Computed values

Formula, Space group, Case, Theory, Result, experiment
HFeS2, "P-1, triclinic", external pressure of 6 GPa, DFT-PBEsol, lattice constant a 5.280 Å; b-axis length 5.334 Å; c-axis lattice parameter 7.723 Å; density ρ 4.204 g/cm³; average nearest-neighbor distance 1.844 Å; mean first-shell distance at the S site 2.043 Å, -
W3MoSe8, "Pmm2, orthorhombic", (010)-plane biaxial strain: +4.5%, PBE+D3(BJ), lattice constant a 3.428 Å; b-axis length 12.56 Å; c-axis lattice parameter 5.938 Å; density ρ 8.307 g/cm³; average nearest-neighbor distance 2.563 Å; shortest Mo nearest-neighbour distance 2.562 Å, -
Sn2SSe3, "P3m1, trigonal", -, PBE+D3(BJ), lattice constant a 3.797 Å; c-axis lattice parameter 11.91 Å; density ρ 5.653 g/cm³; average nearest-neighbor distance 2.686 Å; shortest Sn nearest-neighbour distance 2.627 Å; distance from tin to the furthest atom in its first coordination sphere 2.720 Å, -
WMo3Se2Te6, "P3m1, trigonal", +1.5% uniaxial strain parallel to [0001], rVV10, lattice constant a 3.531 Å; c-axis lattice parameter 28.39 Å; density ρ 7.559 g/cm³; average nearest-neighbor distance 2.706 Å; shortest W nearest-neighbour distance 2.606 Å; distance from tungsten to the furthest atom in its first coordination sphere 2.766 Å, -
orthorhombic perovskite CaRuO3, -, -, DFT-PBEsol, lattice constant a 5.535 Å; b-axis length 7.591 Å; c-axis lattice parameter 5.277 Å; density ρ 5.665 g/cm³; average nearest-neighbor distance 2.037 Å; shortest Ca nearest-neighbour distance 2.269 Å, "a = 5.534, b = 7.662, c = 5.356 Å (synchrotron powder X-ray diffraction, on the paper's own axes)"
cubic LaAlO3, -, (111)-plane biaxial strain: +3%, DFT-PBE, lattice constant a 3.880 Å; density ρ 6.089 g/cm³; average nearest-neighbor distance 2.093 Å; shortest O nearest-neighbour distance 1.940 Å; distance from oxygen to the furthest atom in its first coordination sphere 1.940 Å; lattice strain perpendicular to the (111) planes -1.331 %, "unstrained LaAlO3 (cubic, Pm-3m): a = 3.792 Å (cubic cell); unstrained LaAlO3 (pseudocubic perovskite, R-3c): density = 6.51 g/cm³ (single crystal, 298 K)"
tetragonal PbTiO3, "P4mm, tetragonal", -, DFT-PBEsol, lattice constant a 3.875 Å; density ρ 7.997 g/cm³; average nearest-neighbor distance 1.999 Å, "a = 3.899, c = 4.15 Å (298 K, diffraction), density = 7.9 g/cm³ (single crystal)"
Tb5NiSb9, "P4/n, tetragonal", -, DFT-PBE, lattice constant a 9.156 Å; c-axis lattice parameter 9.575 Å, -
Rb2K2Co3O6, "C2/m, monoclinic", -, PBE+U, lattice constant a 9.379 Å; b-axis length 6.310 Å; c-axis lattice parameter 7.987 Å; angle between the a and c axes of the conventional cell 91.60 deg, -
SrBaRu2O6, "Fm-3m, cubic", -, DFT-PBE, lattice constant a 8.012 Å; density ρ 6.756 g/cm³; average nearest-neighbor distance 2.169 Å; shortest Ru nearest-neighbour distance 2.003 Å; distance from ruthenium to the furthest atom in its first coordination sphere 2.003 Å, -
SnGe9Si6, "P3m1, trigonal", (0001)-plane biaxial strain: +1.2%, DFT-PBE, lattice constant a 4.072 Å; c-axis lattice parameter 26.35 Å; density ρ 4.129 g/cm³; average nearest-neighbor distance 2.459 Å; shortest Sn nearest-neighbour distance 2.584 Å; distance from tin to the furthest atom in its first coordination sphere 2.632 Å, -
GaAlBN3, "Cm, monoclinic", external pressure of 4 GPa, r²SCAN+D3(BJ), lattice constant a 10.41 Å; b-axis length 2.798 Å; c-axis lattice parameter 8.620 Å; density ρ 4.562 g/cm³; average nearest-neighbor distance 1.698 Å; shortest N nearest-neighbour distance 1.479 Å, -
InCuO, C2/c, at 10 GPa, DFT-r2SCAN, lattice constant a 6.520 Å; b-axis length 5.680 Å; c-axis lattice parameter 10.78 Å; density ρ 7.051 g/cm³; average nearest-neighbor distance 1.976 Å; shortest O nearest-neighbour distance 1.803 Å, -
Ti3Cu2Al, "Pmmn, orthorhombic", +2.4% uniaxial strain parallel to [010], DFT-r2SCAN, lattice constant a 2.896 Å; b-axis length 8.843 Å; c-axis lattice parameter 7.041 Å; density ρ 5.482 g/cm³; average nearest-neighbor distance 2.606 Å; shortest Ti nearest-neighbour distance 2.697 Å, -
6H-perovskite Ba3Ru2FeO9, -, -, PBE+U, lattice constant a 5.782 Å; c-axis lattice parameter 14.07 Å, "a = 5.725, c = 14.065 Å (6H perovskite)"
In2Ga2Se3Te, "Cm, monoclinic", (100)-plane biaxial strain: +3%, PBE+D3(BJ), lattice constant a 16.14 Å; b-axis length 4.109 Å; c-axis lattice parameter 7.133 Å; density ρ 5.210 g/cm³; average nearest-neighbor distance 2.579 Å; shortest Se nearest-neighbour distance 2.496 Å, -
Cu2InGaO4, "C2/m, monoclinic", +2% uniaxial strain parallel to [001], DFT-r2SCAN, lattice constant a 11.58 Å; b-axis length 3.108 Å; c-axis lattice parameter 5.574 Å; density ρ 6.292 g/cm³; average nearest-neighbor distance 1.898 Å; shortest Ga nearest-neighbour distance 2.002 Å, -
SrGa2, "P6/mmm, hexagonal", -1.5% uniaxial strain parallel to [1-100], DFT-r2SCAN, lattice constant a 4.262 Å; c-axis lattice parameter 4.797 Å; density ρ 4.951 g/cm³; average nearest-neighbor distance 2.781 Å; shortest Ga nearest-neighbour distance 2.460 Å; distance from gallium to the furthest atom in its first coordination sphere 2.478 Å, "unstrained SrGa2 (P6/mmm): a = 4.348, c = 4.736 Å (Guinier powder XRD)"
NbSe2, -, 2D form, DFT-PBE, lattice constant a 3.473 Å; average nearest-neighbor distance 2.615 Å; out-of-plane distance between the outermost atoms 3.357 Å, -
Pb2ZrGeN4, "Cm, monoclinic", external pressure of 15 GPa, DFT-PBEsol, lattice constant a 9.276 Å; b-axis length 5.633 Å; c-axis lattice parameter 5.284 Å; density ρ 9.276 g/cm³; average nearest-neighbor distance 1.949 Å; shortest Ge nearest-neighbour distance 1.800 Å, -
Pb2TeSe, P4/mmm, -, rev-vdW-DF2, lattice constant a 4.494 Å; c-axis lattice parameter 6.357 Å; density ρ 8.031 g/cm³; average nearest-neighbor distance 3.178 Å, -
Si5GeN8, "Pm, monoclinic", (001)-plane biaxial strain: +1.5%, DFT-PBE, lattice constant a 7.834 Å; b-axis length 2.999 Å; c-axis lattice parameter 7.708 Å; density ρ 3.457 g/cm³; average nearest-neighbor distance 1.756 Å; shortest N nearest-neighbour distance 1.726 Å, -
KCdSb, "P4/nmm, tetragonal", (001)-plane biaxial strain: -1%, DFT-PBEsol, lattice constant a 4.728 Å; c-axis lattice parameter 8.257 Å; density ρ 4.917 g/cm³; average nearest-neighbor distance 3.131 Å; shortest Sb nearest-neighbour distance 2.941 Å; distance from antimony to the furthest atom in its first coordination sphere 2.941 Å, "unstrained KCdSb (tetragonal, P4/nmm): a = 4.778, c = 8.277 Å (powder XRD)"
CoAl, "R-3m, rhombohedral", (0001)-plane biaxial strain: +2%, DFT-PBEsol, lattice constant a 2.736 Å; c-axis lattice parameter 11.38 Å; density ρ 5.804 g/cm³; average nearest-neighbor distance 2.468 Å; shortest Al nearest-neighbour distance 2.468 Å; distance from aluminum to the furthest atom in its first coordination sphere 2.736 Å, unstrained CoAl (Pm-3m): density = 6.1 g/cm³
MgCdZnO3, "Imm2, orthorhombic", -3% uniaxial strain parallel to [100], DFT-PBE, lattice constant a 3.272 Å; b-axis length 3.367 Å; c-axis lattice parameter 14.79 Å; density ρ 5.098 g/cm³; average nearest-neighbor distance 2.033 Å; shortest O nearest-neighbour distance 1.983 Å, -
Mg3H4O5, "P-3m1, trigonal", -, r²SCAN+D3(BJ), lattice constant a 3.062 Å; c-axis lattice parameter 11.83 Å; density ρ 2.713 g/cm³; average nearest-neighbor distance 1.333 Å; shortest Mg nearest-neighbour distance 2.055 Å; distance from magnesium to the furthest atom in its first coordination sphere 2.138 Å, -
IrRh, "Pmmm, orthorhombic", -0.5% uniaxial strain parallel to [001], DFT-r2SCAN, lattice constant a 2.709 Å; b-axis length 3.838 Å; c-axis lattice parameter 8.075 Å; density ρ 17.51 g/cm³; average nearest-neighbor distance 2.685 Å; shortest Rh nearest-neighbour distance 2.682 Å, -
TiNbCrN3, "P3m1, trigonal", -, DFT-PBEsol, lattice constant a 3.007 Å; c-axis lattice parameter 7.214 Å; density ρ 6.900 g/cm³; average nearest-neighbor distance 2.088 Å, -
GaAlSb2, Cm, +2.4% uniaxial strain along [100], DFT-PBEsol, lattice constant a 14.75 Å; b-axis length 4.332 Å; c-axis lattice parameter 14.96 Å; density ρ 4.812 g/cm³; average nearest-neighbor distance 2.661 Å; shortest Ga nearest-neighbour distance 2.655 Å, -
MgAl, R-3m, -, DFT-PBE, lattice constant a 3.031 Å; c-axis lattice parameter 14.69 Å; density ρ 2.186 g/cm³; average nearest-neighbor distance 3.010 Å, -
Ga3Te4, "Fd-3m, cubic", -, DFT-r2SCAN, lattice constant a 11.73 Å; density ρ 5.924 g/cm³; average nearest-neighbor distance 2.725 Å, -
TbSeVO6, "P-31c, trigonal", -, PBE+U, lattice constant a 5.137 Å; c-axis lattice parameter 9.802 Å, -